formula  space group  case  functional  volume [Å³ per atom]  measured
orthorhombic GeRh4SiTi2  Cmmm, no. 65  (001) plane strained biaxially by -0.75%  hybrid DFT (HSE06)  13.5  -
CaMg3Se4  Cm  at 1 GPa  hybrid DFT (HSE06)  25.9  -
cubic hafnium germanide HfGe  Fm-3m, no. 225  -  DFT (r2SCAN)  19.9  -
Au2Ge2BiSb  Pm  -  BEEF-vdW  24.2  -
orthorhombic Al2B3Ga2P7  Imm2, no. 44  -  SevenNet-0 (machine-learned potential)  16.5  -
tetragonal intermetallic AlAg2  I4/mmm, no. 139  -  PET-OMAD-S (machine-learned potential)  16.0  -
AgCuGa4  P4/mmm  -  r²SCAN+rVV10  17.2  -
TlCl  Cmcm  -  rev-vdW-DF2  30.2  TlCl (Pm-3m): volume = 29.68 Å³/atom (diffraction)
hexagonal yttrium aluminum germanide Y3Al4Ge2  P-62m, no. 189  -  DFT (PBEsol)  19.8  -
monoclinic Cu2S3Si  -  uniaxial [001] strain of +1.2%  PET-MAD-S 1.6 (machine-learned potential)  17.5  -
tetragonal Cu2GaPSe4  I-42m, no. 121  -  DFT-LDA  21.6  -
CsCl-type BaTe  -  pressure: 3 GPa  PET-MAD-S 1.6 (machine-learned potential)  35.1  BaTe (Fm-3m) at ambient pressure: volume = 42.62 Å³/atom (diffraction)